At the DFT (PBE) level, LuNi₂B₂C (lutetium nickel borocarbide) (I4/mmm) shows an average DOS within approximately ±0.2 eV of the Fermi level of 0.489 states/eV per atom.
At the DFT (PBE) level, Na₂S (sodium monosulfide) (P6₃/mmc) shows a calculated band gap of 1.70 eV.
According to DFT (PBE), BaSrNb₂O₆ (P4/mmm) has a V/N of 13.7 Å3/atom.
At the SevenNet-l3i5 (machine-learned potential) level, SiGe₃ (P3m1) shows a formation energy per atom of 0.02 eV atom⁻¹.
At the PET-OMat-S (machine-learned potential) level, RuPtCu₂Al₈ (C2) (remark: doubtful: it relaxed to a cell whose proportions differ from the given one's by over 8%) shows a formation energy per atom of -0.37 eV atom⁻¹.
According to PET-OMat-S (machine-learned potential), CoNi2Cu2 (R-3m) has a wavenumber of the lowest-lying optical phonon at the Brillouin zone centre (negative if imaginary) of 77.89 cm^-1.
At the WC level, Ge₂Sc₂S₂Te₃ (Cm) (at 6 GPa) (remark: doubtful: the gap is so narrow that the bands may be inverted) shows a m_e* of 0.43 m_e.
As measured, unstrained GeF2 (P212121) has a volume of 16.73 Å³/atom (diffraction). According to rev-vdW-DF2, GeF2 (P212121) (+1% biaxial strain in the (100) plane) has a V/N of 15.9 Å3/atom.